Crystal  Space group  Case  Theory  Remark  Formation energy per atom [eV/atom]  experimental value
CdO3Zn2  No. 36  -  DFT-PBEsol  -  -1.32  -
CaSb  R3m  -  rev-vdW-DF2  doubtful: it includes the strain energy of another functional's geometry  -0.86  -
In4P3As  I212121  -  PET-OMAD-S+D3(BJ) (machine-learned potential)  -  -0.14  -
Fe9LaY2  No. 166  -  DFT-PBEsol  -  -0.01  -
cubic Y2O3  Ia-3  -  MACE-MPA-0 (machine-learned potential)  -  -3.71  formation enthalpy -1905 kJ/mol (cubic, thermochemical tables)
Ba4NaO12Ta3  No. 229  -  r2SCAN+rVV10  -  -3.24  -
W2Mo4RuIr  Pmmm  -  hybrid DFT (HSE06)  -  0.02  -
BLaNNi  No. 129  -  MACE-MPA-0 (machine-learned potential)  -  -1.00  -
HfIr6Ta  No. 225  -  PET-MAD-S 1.6 (machine-learned potential)  -  -0.80  -
Ba2CaGe3La3Sn3  No. 5  -  DFT-PBEsol  -  -0.69  -
Ag4Pt5Ti3  No. 8  -  DFT (LDA)  doubtful: it includes the strain energy of another functional's geometry  -0.35  -
Fe2Ni4Pt3  No. 12  -  PET-OMat-S (machine-learned potential)  -  -0.15  -
Sc6Si2GeBr6  C2/m  -  PET-OMat-S (machine-learned potential)  doubtful: it includes the strain energy of another functional's geometry  -1.38  -
BiFeO4  No. 109  -  DFT (r2SCAN)  -  -1.16  -
Ba2GeLa2Si3  No. 8  -  DFT-PBEsol  -  -0.67  -
BaSrTe2  No. 123  -  MS0  -  -1.91  -
Cu7RuV  No. 44  -  DFT-PBEsol  -  0.10  -
Hf2ScRh2In3  Ama2  -  DFT-PBEsol  -  -0.63  -
CuTe4Y5  No. 87  -  r2SCAN+SOC  doubtful: it includes the strain energy of another functional's geometry  -1.30  -
PdSrTe3Zr  No. 11  -  DFT (r2SCAN)  -  -1.25  -
FeCuPt3Pd4  Fmm2  -  DFT-PBEsol  -  -0.11  -
Ni3Pt2  No. 139  -  DFT-PBEsol  -  0.00  -
Cu2GaPdSc4  No. 166  -  hybrid DFT (HSE06)  doubtful: it includes the strain energy of another functional's geometry  -0.60  -
La2NaS4Tl  No. 10  -  PET-OMat-S (machine-learned potential)  -  -1.69  -
Ge2La3Pt4  No. 12  -  DFT-PBEsol  -  -1.03  -
PdRhYZn  No. 216  -  hybrid DFT (HSE06)  doubtful: it includes the strain energy of another functional's geometry  -0.85  -
GeNb4Si3W2  No. 38  -  hybrid DFT (HSE06)  -  -0.50  -
In5S2SeTe2  No. 166  -  hybrid DFT (HSE06)  doubtful: it includes the strain energy of another functional's geometry  -0.38  -
CoNi4  R-3m  -  SevenNet-0 (machine-learned potential)  -  0.02  -
LiNbO2  No. 160  -  MACE-MPA-0 (machine-learned potential)  -  -2.37  -
MgPd4Pt  No. 65  -  MACE-MPA-0 (machine-learned potential)  -  -0.37  -
InSbSn2Te5  No. 36  atomically thin sheet, thickness 1 layer  r2SCAN+rVV10  doubtful: it includes the strain energy of another functional's geometry  -0.14  -